Calculated properties

GGA-PBEsol gives AlGaPAs [Pmc21] (at 0.5 GPa) a calculated smallest direct gap of 1.214 eV. PET-OMat-S (machine-learned potential) predicts that orthorhombic AlBiGaInSb₄ [Aem2] ((100)-plane biaxial strain: -2%) has an energy relative to the unstrained cell of 3.829 meV/atom and a mean in-plane stress, positive in tension of -0.805 GPa. PET-OMat-S (machine-learned potential) gives monoclinic C₃Ge₃Si₅Sn [Pm] a volume of 15.6 Å³/atom. r²SCAN gives Tl4PbTe3 [I4/mcm] (+1.5% biaxial strain in the (001) plane) an energy relative to the unstrained cell of 2.463 meV/atom and a mean in-plane stress, positive in tension of 0.781 GPa. WC gives rhombohedral Co₉Ta₂W [R3m] (-0.75% axial strain in the [0001] direction) a density of states within about 0.4 eV of the Fermi level of 0.943 states/eV per atom. GGA-PBE gives TiFe6Ge6 [P6/mmm] a volume of 13.6 Å³/atom. As measured, it has a volume of 13.37 Å³/atom (diffraction). GLLB-SC gives zinc-blende GeC [F-43m] (+1% biaxial strain in the (001) plane) a calculated smallest direct gap of 3.848 eV. LDA+U predicts that monoclinic copper pyrovanadate [C2/m] (remark: doubtful) has a largest spin moment on one atom of 0.697 μB. Experimentally, Cu2V2O7 (Fdd2) has an ordered moment of 0.84 μB (for Cu, 5 K, neutron powder diffraction). HSE06@PBE gives monoclinic Cd₂PbS₃ [Cc] (-2.4% axial strain in the [010] direction) a calculated band gap of 2.51 eV. GGA-PBE predicts that cubic AgBi₃ [Pm3̄m] (remark: doubtful) has a mean Fermi velocity of 5.887 10⁵ m/s. CHGNet 0.3.0 (machine-learned potential) gives rhombohedral silver chromium diselenide [R3m] ((0001)-plane biaxial strain: -0.5%) (remark: without LO-TO splitting) a highest zone-center phonon of 191 cm-1. Measurements on unstrained AgCrSe2 (R3m) find a highest zone-centre phonon of 263.7 cm⁻¹ (single crystal, in the basal plane, 14 K, infrared reflectivity). PBE+D3 gives tetragonal Al₂GaInN₄ [I4̄] (at 10 gigapascals) a volume of 11.4 Å³/atom. HSE03 predicts that HgMnTe2 [Pmmm] has a magnetic moment of 0.00 μB/atom. GGA-PBE gives trigonal ordered Cd₀.₇₅Zn₀.₂₅Se [P3m1] a hole mass (harmonic mean over directions) of 0.210 m_e. MACE-MPA-0+D3(BJ) (machine-learned potential) predicts that monoclinic Al₂InO₆Y [Cm] has a lowest optical phonon at the zone centre (negative if imaginary) of 64.93 cm⁻¹. GGA-PBE gives tetragonal CdFeMg₂O₄ [P4/mmm] (at 10 gigapascals) a density of states within about 0.2 eV of the Fermi level of 0.369 states/eV per atom, a spin polarisation near the Fermi level of -69.78 % and a largest spin moment on one atom of 2.514 μB. GGA-PBE gives Ta2Si3C4Ge [P3m1] a density of states within about 0.2 eV of the Fermi level of 0.467 states/eV per atom. PBE+D3(BJ) predicts that orthorhombic CuMgZn [Imma] (+3.6% axial strain in the [100] direction) (remark: doubtful) has an energy relative to the unstrained cell of 9.137 meV/atom. GGA-PBEsol predicts that orthorhombic HfS₄Sn [Cmmm] has a density of states within about 0.2 eV of the Fermi level of 0.088 states/eV per atom. GGA-PBE predicts that orthorhombic AsGaIn₃P₃ [Ima2] has an energy relative to the Pm order of -6.466 meV/atom. DFT-LDA predicts that tetragonal BaCaO₆Sn₂ [P4/mmm] has an electron effective mass of 0.20 m_e. LAK gives FePtNi2 [Pmma] (+1.5% biaxial strain in the (100) plane) a magnetic moment of 1.34 μB/atom. revPBE predicts that orthorhombic tantalum disulfide [Pnnm] (using the RuS₂ cell parameters) has a density of states within about 0.2 eV of the Fermi level of 0.746 states/eV per atom. TPSS gives trigonal Mo₃Re₇ [P3m1] (remark: doubtful: the average over energy may be far from the value at the Fermi level itself, and can even change the other way) a density of states within about 0.2 eV of the Fermi level of 0.976 states/eV per atom.